compound, space group, case, functional, result, lab value
PbGePAs, No. 160, under an applied pressure of 2 GPa, LDA, cell volume per atom 26.6 Å3/atom, -
intermetallic MnPtNi₆, No. 25, lattice fixed to that of MnCoNi₆, LDA, mean density of states in a window of roughly ±0.2 eV centred on EF 1.526 states/eV per atom; spin polarization near EF -25.99 %; maximum atom-resolved spin moment 2.923 Bohr magnetons, -
In₅P₂As₃, No. 5, -, r2SCAN, theoretical energy gap 0.45 eV, "In5P2As3 (alloy, F-43m): band gap 0.79 eV (film, 77 K, photoluminescence)"
cubic strontium titanium oxide, No. 221, biaxially strained by -1% in the (111) plane, PET-OMAD-S (machine-learned potential), lowest zone-centre optic mode frequency (negative when imaginary) -39.01 cm-1, -